Pb4CaTe5 (R-3m, rhombohedral) was studied in SevenNet-l3i5 (machine-learned potential), where its lowest optical phonon at the zone centre (negative if imaginary) equals 27.57 cm⁻¹.
When YbMnSb2 (tetragonal HfCuSi2 type, P4/nmm) is measured, a = 4.322, c = 10.828 Å (single crystal, 300 K, single-crystal X-ray diffraction). YbMnSb2 (P4/nmm) (spins parallel) was studied in PBEsol, where its lattice constant a equals 4.201 Å, its lattice constant c equals 9.869 Å, its density equals 8.993 g/cm³ and its mean distance to the nearest neighbour equals 2.859 Å.
Within LAK, SrCaNb2O6 (Pmn21, orthorhombic) is found to have a density of states within about 0.4 eV of the Fermi level of 0.306 states/eV per atom.
Within SOGGA11-X, Ag2MnF6 (C2/m, monoclinic) is found to have a computed band gap of 4.62 eV.
In4Al2P3Sb2As (R3) (-2.25% biaxial strain in the (10-10) plane, other dimensions held) was studied in evGW@r2SCAN, where its computed band gap equals 0.62 eV.
Within r2SCAN, TiNb4N5 (C2/m, monoclinic) (pressurized to 6 GPa) is found to have a lattice constant a of 10.29 Å, a lattice constant b of 3.029 Å, a lattice constant c of 7.608 Å, a density of 7.868 g/cm³, a mean distance to the nearest neighbour of 2.139 Å and a shortest distance from Ti to its first shell of neighbours of 2.078 Å.
TaVPt2Se8 (P-1, triclinic) was studied in HSE06, where its largest spin moment on one atom equals 1.894 μB.
Ra2Sr2SiGe (P-4m2, tetragonal) (keeping the Ba2Sr2SiGe lattice) was studied in PBEsol, where its computed band gap equals 0.00 eV.
Within PBEsol, Zr3PO (R-3, rhombohedral) (R-3 site ordering, fraction of unlike pairs = 62%) is found to have a volume of 17.0 Å³ per atom.
Within HSE06+D3, C6H7FO3 (P1) (at 1 GPa) is found to have an electron effective mass of 2.24 electron masses.
SnPt3S4Se4 (P3m1, trigonal) (pressurized to 1 GPa) was studied in rev-vdW-DF2, where its volume equals 20.1 Å³ per atom.
Experimentally, unstrained FeGe2 (tetragonal Al2Cu type, I4/mcm) has an ordered moment of 1.2 μB (for Fe). FeGe2 (I4/mcm) (+4.5% shear strain between [110] and [001]) was studied in r2SCAN, where its density of states within about 0.2 eV of the Fermi level equals 0.405 states/eV per atom, its spin polarisation near the Fermi level equals -8.87 % and its largest spin moment on one atom equals 1.950 μB.